Benchmark for Li13Sn5 (P-3m1)

Lattice constant a. Calculations give 4.687 Å with r2SCAN. In the lab it is 4.7 Å (trigonal).

Density. Calculations give 3.54 g/cm³ with r²SCAN+rVV10, 3.51 g/cm³ with r2SCAN and 3.49 g/cm³ with PBE. Experiment gives 3.46 g/cm³.

Volume. Calculations give 18.08 Å³/atom with PBE, 17.46 Å³/atom with r²SCAN+D3(BJ)-ATM, 17.46 Å³/atom with PET-OMAD-S (machine-learned potential), 16.91 Å³/atom with LDA, 17.52 Å³/atom with PBEsol, 17.8 Å³/atom with r²SCAN+rVV10, 17.82 Å³/atom with WC, 18.09 Å³/atom with SevenNet-0 (machine-learned potential) and 17.99 Å³/atom with r2SCAN. Experiment gives 18.20 Å³/atom (diffraction).

Lattice constant c. Calculations give 17.03 Å with r2SCAN. In the lab it is 17.12 Å (diffraction).